First-principles data

1. LaLuAl2O6 [R3]: vdW-DF-C09 mean atomic volume 10.5 Å³ per atom
2. Ta3SbN4O4 [Cm]: GGA-PBE mean atomic volume 13.9 Å³ per atom
3. Sr4H4Br3Cl [I4mm]: GGA-PBE mean atomic volume 21.8 Å³ per atom
4. GaAlAs2 [P4/mmm]: DFT-LDA mean atomic volume 18.3 Å³ per atom
5. Ga2Al2P3As [Cm]: r²SCAN mean atomic volume 21.0 Å³ per atom
6. Al3PAs2 [I-4m2]: DFT-LDA mean atomic volume 21.7 Å³ per atom
7. NbTaO5 [Pmc21]: GGA-PBE mean atomic volume 17.8 Å³ per atom
8. InScCdSe4 [P222]: GGA-PBE mean atomic volume 30.5 Å³ per atom
9. Al2CTe [R3m]: PET-OMAD-S (machine-learned potential) mean atomic volume 19.0 Å³ per atom
10. Nb2CN [Pnnm]: SevenNet-0 (machine-learned potential) mean atomic volume 11.2 Å³ per atom
11. In3AlAs4 [Pmm2]: AM05 mean atomic volume 27.1 Å³ per atom
12. MoW2 [Cmme]: PET-MAD-S 1.6 (machine-learned potential) mean atomic volume 15.9 Å³ per atom
13. NiClI [R3m]: rev-vdW-DF2 mean atomic volume 24.0 Å³ per atom
14. magnesia: r²SCAN mean atomic volume 9.2 Å³ per atom [measured: volume = 9.33 Å³/atom (298 K, diffraction)]
15. ZnCdMgO3 [Imm2]: GGA-PBEsol mean atomic volume 13.2 Å³ per atom
16. Ag2Ni5 [C2/m]: GGA-PBE mean atomic volume 12.9 Å³ per atom
17. Ta4SnCa3O14 [R-3m]: SevenNet-0 (machine-learned potential) mean atomic volume 13.5 Å³ per atom
18. TiAlO3 [R3c]: SevenNet-0 (machine-learned potential) mean atomic volume 9.8 Å³ per atom
19. cubic barium titanium oxide: GGA-PBEsol mean atomic volume 12.5 Å³ per atom [measured: volume = 13.61 Å³/atom (diffraction)]
20. SbAs [C2/m]: SevenNet-l3i5 (machine-learned potential) mean atomic volume 27.7 Å³ per atom [measured: SbAs (R-3m): volume = 25.35 Å³/atom (diffraction)]
21. NbTaP2 [Pc]: PET-OMAD-S (machine-learned potential) mean atomic volume 15.5 Å³ per atom
22. ScFeRh [Imma]: PET-OMat-S (machine-learned potential) mean atomic volume 15.5 Å³ per atom
23. AlCsS2 [C2/c]: r²SCAN mean atomic volume 31.3 Å³ per atom
24. Zn4KAsO3 [P-6m2]: WC mean atomic volume 16.3 Å³ per atom